1. Be₂SeTe (I4̄2d): OFR2 (remark: doubtful) m_e* 0.35 m0
2. carbon dioxide (CO₂) (P4₂/mnm): LDA V/N 12.3 Å³/atom; vs expt.: CO2 (Pa-3): volume 14.82 Å³/atom (150 K, diffraction)
3. Ti₂CuAl₃ (R3̄m), +1.5% biaxial strain in the (11-20) plane: EAM (force field) (remark: doubtful: it relaxed to a cell whose proportions differ from the given one's by over 8%) V/N 16.5 Å³/atom
4. tungsten diarsenide (WAs₂) (C2/m): r²SCAN shortest As–X distance (X in the first shell) 2.432 Å, distance from arsenic to the furthest atom in its first coordination sphere 2.964 Å
5. Mg₂ZnNi (P4/mmm): rMS-RPBEl V/N 15.9 Å³/atom
6. BaMnSO (P2₁/m), on the lattice of BaCoSO: HSEsol net magnetization 0.00 μ_B/atom
7. Sr₂ZrO₃F₂ (P4/nmm): HISS computed band gap 5.96 eV
8. CdZn₃Se₄ (R3m), -2.4% biaxial strain in the (11-20) plane: HSE06 V/N 23.9 Å³/atom
9. Cu₂Al (P4/nmm): GGA-PBEsol V/N 13.2 Å³/atom
10. BaPdO₃ (P6₃22), on the lattice of CaPdO3: HSE06 computed E_g^dir 3.548 eV
11. Rb₂SCl₄IBr (I4mm): HSE06 (remark: without LO-TO splitting) highest phonon wavenumber at q = 0 (without LO–TO splitting) 340 cm-1
12. Ag5In (P-62m): HSEsol computed band gap 0.00 eV
13. Au3Hg2In3Te8 (P-4): SevenNet-l3i5 (machine-learned potential) V/N 35.3 Å³/atom
14. niobium nitride (NbN) (Pm3̄m): optB88-vdW lowest q = 0 optical phonon frequency ν_opt (minus sign if imaginary) 168.6 cm-1
15. RuAlCl₆ (R3̄m), +1% uniaxial strain along [0001]: HSE06 (remark: not the ground state) net magnetization 0.00 μ_B/atom
16. Li₇TaO₆ (R3), -1.2% uniaxial strain along [0001]: WC energy relative to the unstrained structure 0.548 meV atom⁻¹, uniaxial stress (tension positive) -1.560 GPa
17. Cu₃VS₃Se (R3m): HSE06 lowest q = 0 optical phonon frequency ν_opt (minus sign if imaginary) 81.80 cm-1
18. CsCl-type ruthenium monosilicide (Pm3̄m), +1.12% shear strain between [110] and [001]: SCAN N(E) within ~0.2 eV of E_F 0.095 states/eV per atom, energy relative to the unstrained structure 1.007 meV atom⁻¹, σ_shear 1.202 GPa
19. Mo₂RuRh₃Si₂ (I4mm), -2.4% uniaxial strain along [110]: MACE-MPA-0 (machine-learned potential) V/N 13.5 Å³/atom
20. Bi₃SbTe₄S₂ (Pm): r2SCAN+D3(BJ) crystal density 7.002 g/cm³, mean NN distance 2.960 Å, lattice parameter along the a axis 7.337 Å, cell length b 4.227 Å, lattice parameter c 10.41 Å, lattice angle β of the conventional cell 103.6 °
21. YAgAu₂ (P4/mmm): r²SCAN V/N 20.4 Å³/atom
22. RbZnSbI₆ (P312): HSE06 computed E_g^dir 3.062 eV
23. Sr2MgI6 (C2/m): r2SCAN+rVV10 m_e* 0.40 m0
24. Hf2VNbN4 (P3m1): r2SCAN+rVV10 N(E) within ~0.2 eV of E_F 0.306 states/eV per atom